SrScPt₂Zn (I4̄m2) by SevenNet-0 (machine-learned potential) => mean atomic volume 21.6 Å3/atom
rhombohedral Ni₃C by PBEsol => mean atomic volume 9.5 Å3/atom
CsLuO₂ (P6₃/mmc) by PET-OMAD-S (machine-learned potential) => mean atomic volume 17.2 Å3/atom
Cr3B4 (Immm) by HSE06 => mean atomic volume 7.7 Å3/atom [experimental value: volume = 8.20 Å³/atom (diffraction)]
ZrPt₂Zn (Fm3̄m) by HSE06 => mean atomic volume 16.6 Å3/atom
Hf₂WPd (P4/mmm), +3% strain applied along the [110] axis by PBEsol => mean atomic volume 18.0 Å3/atom
TiVInC (P6₃mc) by PET-OMat-S (machine-learned potential) => mean atomic volume 14.3 Å3/atom
CaAu₂Al (P6₃/mmc) by HSE06 => mean atomic volume 21.0 Å3/atom
K₂NaLiZn₂O₄ (Cm) by PBEsol => mean atomic volume 14.3 Å3/atom
La₆MoO₁₂ (R3̄), (101̄0) biaxial strain, ε = +0.75% by MACE-MPA-0 (machine-learned potential) => mean atomic volume 16.4 Å3/atom
Zn3Ag (Cmmm) by LDA => mean atomic volume 14.1 Å3/atom
HfMoTiN3 (P-3m1) by HSE06 => mean atomic volume 10.3 Å3/atom
AgCd₂AlTe₄ (I4̄2m), pressurized to 4.5 GPa by LDA => mean atomic volume 29.0 Å3/atom
Al4P2AsSb (P3m1) by PET-OMat-S (machine-learned potential) => mean atomic volume 23.6 Å3/atom
TaO (Fm-3m) by HSE06 => mean atomic volume 11.0 Å3/atom [experimental value: volume = 10.50 Å³/atom (diffraction)]
L12 Cu3Ag (Pm-3m) by LDA => mean atomic volume 12.3 Å3/atom
Sr₂ZnO₃ (Imm2) by PBEsol => mean atomic volume 14.8 Å3/atom
Cs₅K₃S₂Se₂ (Cm), +1.2% strain applied along the [100] axis by PBEsol => mean atomic volume 41.7 Å3/atom
LiZrIrPb (F4̄3m) by r²SCAN => mean atomic volume 17.5 Å3/atom
PbNb₂O₆ (C2/m) by r2SCAN+rVV10 => mean atomic volume 14.7 Å3/atom [experimental value: PbNb2O6 (R3m): volume = 13.62 Å³/atom (diffraction)]
PtZn₂Cu (Cmmm) by LDA => mean atomic volume 13.0 Å3/atom
antiperovskite Ti₃InN by HSE06 => mean atomic volume 14.4 Å3/atom
CdHfN₂ (R3̄m) by LDA => mean atomic volume 14.3 Å3/atom
MgZnSeTe (R3m) by PBEsol => mean atomic volume 27.2 Å3/atom
YPt (Cmcm) by SG4 => mean atomic volume 21.5 Å3/atom
Y₈Ru₂CoNi (P422) by r²SCAN => mean atomic volume 24.1 Å3/atom
Ba₂SrSc (P4mm) by PBEsol => mean atomic volume 45.0 Å3/atom
In₄Al₂AsPSb₄ (C2) by SevenNet-l3i5 (machine-learned potential) => mean atomic volume 31.3 Å3/atom
BeS (Fm3̄m) by PET-OMat-S (machine-learned potential) => mean atomic volume 12.5 Å3/atom
C40 VSi₂ (P6₂22) by AM05 => mean atomic volume 12.4 Å3/atom [experimental value: volume = 12.82 Å³/atom (diffraction)]
PtCuAl (Ama2) by PET-MAD-S 1.6 (machine-learned potential) => mean atomic volume 13.6 Å3/atom
Rb2Zn2AsSb (P-6m2) by PBEsol => mean atomic volume 30.5 Å3/atom